Calculated properties

Formula & Space group & Case & Theory & Remark & Theoretical band gap E$_g$ [eV] & measured \\
\hline
InGaZnO$_4$ & R3m & - & DFT-LDA & - & 1.2 & InGaZnO4 (R-3m): band gap 3.5 eV (single crystal) \\
MnBiAlTe$_4$ & - & sheet & DFT (PBE) & - & 0.0 & - \\
In$_3$GaP$_2$As$_2$ & Cm & +0.5% uniaxial strain along [010] & HSE06@PBE & - & 0.9 & - \\
Li$_3$PS$_2$Se$_2$ & Fmm2 & -4.5% uniaxial strain along [001] & HSE06@PBE & - & 2.6 & - \\
half-Heusler GdNiSb & - & - & DFT (PBEsol) & - & 0.3 & - \\
RhGe & Pm$\bar{3}$m & +6.75% shear strain between [110] and [001] & DFT (PBE) & - & 0.0 & unstrained RhGe (P213): band gap 0 eV (metallic, no gap) \\
TiVGe$_2$ & Pmm2 & +1.5% shear strain between [001] and [010] & DFT (PBEsol) & - & 0.0 & - \\
InGa$_2$P$_2$As & Cm & - & HSE06+D3(BJ) & - & 1.7 & - \\
Rb$_2$CuBiF$_6$ & P4/mmm & - & DFT (PBEsol) & - & 0.0 & - \\
In$_4$SbAs$_3$ & P$\bar{4}$3m & +2% biaxial strain in the (001) plane & HSEsol & doubtful: the step to a band edge, which was taken from another method's bands, may not hold here & 0.0 & - \\
InGa$_6$AlN$_8$ & Pm & -0.5% biaxial strain in the (010) plane & HSE06@PBE & - & 2.8 & - \\
Sr$_2$ZrSnO$_6$ & C2/m & +1.5% biaxial strain in the (001) plane, other dimensions held & HSE06@PBE & - & 5.3 & - \\
CdSiSeTe$_2$ & R3m & -2.4% biaxial strain in the (0001) plane & rVV10 & - & 0.0 & - \\
clinopyroxene MgGeO$_3$ & - & +1.2% uniaxial strain along [001] & HSE06@PBE & - & 4.5 & unstrained MgGeO3 (Pbca): optical gap 5.68 eV (polycrystal, 295 K, diffuse reflectance) \\
TiNiSi & P$\bar{6}$2m & on the lattice of TiNiGa & DFT (r2SCAN) & - & 0.0 & - \\
hexagonal InGaO$_3$ & - & -1.5% uniaxial strain along [0001] & PBE0@PBE & - & 3.9 & unstrained InGaO3 (β-Ga2O3 type, C2/m): band gap 3.3 eV (approximate) \\
ScNbSi$_2$ & Pmn2$_1$ & - & DFT (PBE) & - & 0.0 & - \\
TiSi$_2$C$_3$ & P3m1 & - & r²SCAN+rVV10 & - & 0.0 & - \\
cubic perovskite SrTiO$_3$ & - & at 8 GPa & HSE03 & - & 3.0 & SrTiO3 (Pm-3m) at ambient pressure: band gap 3.2 eV (298 K) \\
Na2HPO4 & P21 & +1% uniaxial strain along [010], other dimensions held & HSE06@PBE & - & 6.8 & - \\
CaO & - & - & PBE0 & - & 6.5 & band gap 6.9 eV (direct, from optical data) \\
MgSn$_2$O$_3$ & Cmc2$_1$ & - & HSE06@PBE & - & 2.7 & - \\
LuPb$_2$ & I4/mmm & - & WC & - & 0.0 & - \\
RuCo$_2$NiSi$_8$ & P2/m & -1.2% biaxial strain in the (100) plane & DFT (PBEsol) & - & 0.0 & - \\